Calculated properties

HSE06 predicts that LiRb3S2 (Ibam, #72) has a calculated direct band gap of 3.09 eV and a calculated Eg (with SOC) of 3.00 eV.

HSE06 predicts that Al2InAg3Se6 (I-4, #82) has a calculated direct band gap of 1.81 eV and a calculated Eg (with SOC) of 1.77 eV.

HSE06 predicts that Cu2TlCs2Cl6 (C2/m, #12) has a calculated direct band gap of 0.27 eV.

HSE06 predicts that Lu6Si4O17 (P2/c, #13) has a calculated direct band gap of 6.25 eV, a calculated Eg (with SOC) of 6.23 eV and a calculated direct band gap with SOC of 6.23 eV.

HSE06 gives EuCe2K3O6 (C2/m, #12) a calculated direct band gap of 0.13 eV.

HSE06 gives ScTl5S4 (C2/m, #12) a calculated direct band gap of 2.01 eV, a calculated Eg (with SOC) of 0.71 eV and a calculated direct band gap with SOC of 1.75 eV.

r2SCAN+rVV10 predicts that Na3Tl3MgCl8 (R-3m) has a calculated direct band gap of 3.63 eV and a calculated Eg (with SOC) of 3.05 eV.

HSE06 predicts that ZrAg2F7 (C2/c, #15) has a calculated direct band gap of 0.91 eV.

HSE06 gives SnKCsF6 (P312, #149) a calculated direct band gap of 7.83 eV, a calculated Eg (with SOC) of 7.81 eV and a calculated direct band gap with SOC of 7.81 eV.

HSE06 predicts that C8H18N2NiO6 (P21, #4) has a calculated direct band gap of 6.10 eV.

r2SCAN gives FrTlF3 (Fm-3m) a calculated direct band gap of 3.23 eV, a calculated Eg (with SOC) of 2.67 eV and a calculated direct band gap with SOC of 3.21 eV.

HSE06 gives YbSr2AsCl3 (P4/mmm, #123) a calculated direct band gap of 2.06 eV, a calculated Eg (with SOC) of 1.68 eV and a calculated direct band gap with SOC of 1.68 eV.

GW (G0W0 from r2SCAN) predicts that SrBaO2 (R-3m, #166) has a calculated direct band gap of 4.63 eV, a quasiparticle weight at the valence band maximum of 0.75, a quasiparticle weight at the conduction band minimum of 0.84, a calculated Eg (with SOC) of 4.58 eV and a calculated direct band gap with SOC of 4.58 eV.

HSE06 gives BeNaN (Cmce, #64) a calculated direct band gap of 2.47 eV and a calculated Eg (with SOC) of 2.39 eV.

HSE06 predicts that Ca3Tl2F8 (C2/m, #12) has a calculated direct band gap of 5.98 eV, a calculated Eg (with SOC) of 5.64 eV and a calculated direct band gap with SOC of 5.77 eV.

HSE06 predicts that AuBiTl2Cl6 (P1, #1) has a calculated direct band gap of 3.14 eV, a calculated Eg (with SOC) of 2.94 eV and a calculated direct band gap with SOC of 2.94 eV.

HSE06 predicts that HfCu2NaCl8 (P-1, #2) has a calculated direct band gap of 1.02 eV and a calculated Eg (with SOC) of 1.02 eV.

r2SCAN predicts that Gd2TeO6 (P212121) has a calculated direct band gap of 3.95 eV and a calculated Eg (with SOC) of 3.91 eV.

HSE06 predicts that LiCs2SbCl6 (Fm-3m, #225) has a calculated direct band gap of 4.15 eV, a calculated Eg (with SOC) of 3.53 eV and a calculated direct band gap with SOC of 4.07 eV.

HSE06 gives OsUBa2O8 (P-1, #2) a calculated direct band gap of 1.81 eV, a calculated Eg (with SOC) of 1.82 eV and a calculated direct band gap with SOC of 1.82 eV.

HSE06 gives Nb2BiCsO7 (Pmc21, #26) a calculated direct band gap of 4.10 eV, a calculated Eg (with SOC) of 3.93 eV and a calculated direct band gap with SOC of 4.10 eV.

HSE06 gives RhAcBa2O6 (C2/m, #12) a calculated direct band gap of 0.97 eV.

HSE06 predicts that BiAgRbCs (Ama2, #40) has a calculated direct band gap of 1.40 eV, a calculated Eg (with SOC) of 1.03 eV and a calculated direct band gap with SOC of 1.31 eV.

HSE06 gives TiK2CsF6 (P21/c, #14) a calculated direct band gap of 3.29 eV.

GW (G0W0 from r2SCAN) gives PbS3 (P21/m, #11) a calculated direct band gap of 0.92 eV, a quasiparticle weight at the valence band maximum of 0.72 and a quasiparticle weight at the conduction band minimum of 0.71.

HSE06 gives PrKP4O12 (C2/c, #15) (remark: 4f levels left out) a calculated direct band gap of 7.41 eV.

HSE06 gives GdAgRb2F6 (Fm-3m, #225) a calculated direct band gap of 4.86 eV.

HSE06 gives TlRb4Br5 (I4/m, #87) a calculated direct band gap of 4.65 eV, a calculated Eg (with SOC) of 4.20 eV and a calculated direct band gap with SOC of 4.20 eV.

HSE06 gives RhNiRbS3 (P21/m, #11) a calculated direct band gap of 2.07 eV.

HSE06 gives Al3CuCs2F12 (R-3m, #166) a calculated direct band gap of 3.80 eV and a calculated Eg (with SOC) of 3.76 eV.

HSE06 gives Na2CuF4 (P21/c) a calculated direct band gap of 5.43 eV.

GW (G0W0 from r2SCAN) gives GaCd2AgSe4 (I-42m, #121) a calculated direct band gap of 1.56 eV, a quasiparticle weight at the valence band maximum of 0.76, a quasiparticle weight at the conduction band minimum of 0.79, a calculated Eg (with SOC) of 1.51 eV and a calculated direct band gap with SOC of 1.51 eV. Experiment gives GaCd2AgSe4 (phase not stated) a band gap of 1.74 eV (77 K, approximate value). Experiment gives GaCd2AgSe4 (Pmn21) a band gap of 1.7 eV (293 K, optical absorption edge).